Ta<sub>2</sub>Ni<sub>3</sub> (I4/mmm) by r2SCAN → D<sub>calc</sub> 13.23 g cm⁻³, energy relative to competing phases 114 meV atom⁻¹, E<sub>coh</sub> per atom 6.17 eV atom⁻¹, density of states at the Fermi level 0.84 per eV per atom
PaAl4 (Imma) by r2SCAN → D<sub>calc</sub> 5.97 g cm⁻³, energy relative to competing phases -1 meV atom⁻¹, E<sub>coh</sub> per atom 4.37 eV atom⁻¹, density of states at the Fermi level 0.93 per eV per atom
VFeSb (F-43m), (100) surface by r2SCAN → γ<sub>surf</sub> 1.53 J m-2
LaIr2In7 (I4/mmm) by r2SCAN → D<sub>calc</sub> 9.37 g cm⁻³, energy relative to competing phases 30 meV atom⁻¹, E<sub>coh</sub> per atom 3.92 eV atom⁻¹, density of states at the Fermi level 0.52 per eV per atom
CaAg<sub>2</sub>Te<sub>2</sub> (Pnma) by r²SCAN+rVV10 → formation energy from the elements -0.71 eV atom⁻¹
Sc<sub>2</sub>Pd<sub>3</sub>Sn (P-3m1), (0001)-oriented surface by r2SCAN (remark: on (0001), next to Pd and Sc) → r2SCAN CH<sub>4</sub>(g) dissociative chemisorption barrier 1.283 eV, r2SCAN activation energy for dissociation of adsorbed CH<sub>4</sub> 1.38 eV, r2SCAN saddle-point energy for CH<sub>4</sub> dissociation 1.28 eV, r2SCAN energy of CH<sub>4</sub> fragments coadsorbed on neighboring sites 0.24 eV
Ba2BiNbO6 (R-3) by HSE06 → calculated E<sub>g</sub>^dir 3.14 eV; vs experiment: Ba2BiNbO6 (double perovskite, R-3): smallest direct gap 3.24 eV (film, UV-vis transmission and reflection)
TmNb2Al4 (I4/mmm) by r²SCAN+rVV10 → D<sub>calc</sub> 6.04 g cm⁻³, energy relative to competing phases 6 meV atom⁻¹, density of states at the Fermi level 0.42 per eV per atom